Compound	Space group	System	lab value	Method	Remark	Result
cadmium(II) oxide	Cmc21	biaxially strained by +1% in the (11-20) plane	-	DFT (PBEsol)	-	unit cell dimension b 6.364 Å; unit-cell edge length c 5.742 Å
Ga2InN3	Fmm2	-	-	rVV10	-	unit cell dimension b 10.37 Å; unit-cell edge length c 5.702 Å; density 5.502 g/cm^3; average nearest-neighbor distance 1.910 Å; average nearest-neighbor distance around In (CN = 3) 2.099 Å
Al8Cu3Ir	C222	Zn_Al defect (next to 11 Al, 2 Cu and 2 Ir), Zn doping level: 3.12%	-	DFT (PBE)	doubtful: differences from other cells or methods may come from unequal k-meshes, smearings or other settings	unit cell dimension b 8.611 Å; unit-cell edge length c 8.609 Å
Sb2S3	C2/m	Bi substituting for S (3-fold site), 1 in 18	-	r2SCAN+D3(BJ)	-	unit cell dimension b 3.826 Å; unit-cell edge length c 9.402 Å; ⟨d_NN⟩ (dopant site, 3-fold coordination) 2.985 Å
Au2CuSn3	Cmc21	As substituting for Sn (next to 4 Au and 2 Cu), 16.7% As	-	DFT (LDA)	doubtful	unit cell dimension b 22.18 Å
Hg3S2Se	C2	Bi substituting for S, 1 in 8	-	PBE+D3(BJ)	doubtful	unit cell dimension b 4.199 Å; unit-cell edge length c 9.665 Å; change in average atomic volume 2.629 %
In2GeSiO7	Cm	-	-	DFT (PBEsol)	-	unit cell dimension b 8.771 Å; unit-cell edge length c 4.848 Å; density 5.352 g/cm^3; average nearest-neighbor distance 1.764 Å; lattice angle β of the conventional cell 102.0 deg; average nearest-neighbor distance around In (CN = 6) 2.176 Å
ordered NiGe0.5Si0.5	Pmn21	-	-	DFT (PBE)	-	unit cell dimension b 5.375 Å; unit-cell edge length c 5.743 Å; density 6.980 g/cm^3; average nearest-neighbor distance 2.324 Å; minimum atomic pair distance r_min 2.280 Å
PtNa2	Cmcm	Ag_Pt defect, +1.5% (10-10) epitaxial strain, dopant fraction 1/8	-	DFT (PBE)	doubtful	unit cell dimension b 8.598 Å
ordered GaAs0.8Sb0.2	Cm	Zn_Ga defect (site 5 of 5), sublattice concentration 1/15	-	DFT (PBEsol)	-	unit cell dimension b 4.062 Å; unit-cell edge length c 16.76 Å; ⟨d_NN⟩ (dopant site, 4-fold coordination) 2.441 Å; change in average atomic volume -0.911 %
BaFeF4	Cmc21	Cu substituting for Fe, 1 in 4	-	DFT (PBE)	doubtful	unit cell dimension b 15.01 Å
PdTiZr2Si4	Pm	Ga_Si defect (site 2 of 4), Ga doping level: 25%	-	DFT (r2SCAN)	-	unit cell dimension b 3.770 Å; ⟨d_NN⟩ (dopant site, 9-fold coordination) 2.743 Å; change in average atomic volume 1.104 %
ordered Ge0.4Si0.6	Cm	P_Si defect (site 4 of 6), sublattice concentration 1/18	-	DFT (r2SCAN)	-	unit cell dimension b 3.914 Å; unit-cell edge length c 9.519 Å; ⟨d_NN⟩ (dopant site, 4-fold coordination) 2.368 Å; change in average atomic volume -0.608 %
KLiNb2O6	P1	Ti substituting for Nb (3-fold site), 1 in 6	-	DFT (PBE)	-	unit cell dimension b 5.340 Å; ⟨d_NN⟩ (dopant site, 3-fold coordination) 1.863 Å; change in average atomic volume -0.711 %
ordered HfMo0.5W0.5O5	Cm	Nb_Hf defect (site 2 of 2), sublattice concentration 1/4	-	DFT (r2SCAN)	-	unit cell dimension b 7.556 Å; unit-cell edge length c 7.120 Å; ⟨d_NN⟩ (dopant site, 6-fold coordination) 2.011 Å; change in average atomic volume -0.485 %
NiFe3	Cmmm	-	-	DFT (PBEsol)	-	unit cell dimension b 3.904 Å; unit-cell edge length c 7.838 Å; density 8.518 g/cm^3; average nearest-neighbor distance 2.417 Å; minimum atomic pair distance r_min 2.413 Å
ZrCuKS3	Cmcm	Zn_Cu defect, sublattice concentration 1/6	-	DFT (PBE)	doubtful	unit cell dimension b 14.38 Å
rammelsbergite (nickel diarsenide)	-	-	a = 4.758, b = 5.795, c = 3.544 Å (on the paper's own axes)	DFT (r2SCAN)	-	unit cell dimension b 5.771 Å
thallium lead iodide	Cmcm	Se_I defect (site 1 of 2), Se doping level: 8.33%	-	DFT (PBEsol)	doubtful	unit cell dimension b 14.92 Å
ordered GeS0.5Se0.5	Pmc21	2D sheet, 1 layer thick	-	rev-vdW-DF2	doubtful	unit cell dimension b 4.272 Å
AlY2Si2	Immm	Ga_Si defect, Ga doping level: 16.7%	-	DFT (r2SCAN)	doubtful: the k-mesh, or the interpolation on it, may be too coarse	unit cell dimension b 5.747 Å; ⟨d_NN⟩ (dopant site, 3-fold coordination) 2.564 Å; change in average atomic volume 1.262 %
potassium niobium oxide	Pm	biaxially strained by +2.25% in the (001) plane	KNbO3 (Pm): b = 3.991 Å (nanostructure, 298 K, diffraction, on the paper's own axes)	DFT (LDA)	-	unit cell dimension b 4.036 Å; unit-cell edge length c 4.036 Å
thallous iodide	Cmcm	Te_I defect, sublattice concentration 1/12	-	r2SCAN+rVV10	-	unit cell dimension b 12.89 Å
Sn3S2Se3Te	-	As_Se defect (site 2 of 3) in a sheet, sublattice concentration 1/9	-	DFT (PBE)	doubtful	unit cell dimension b 20.07 Å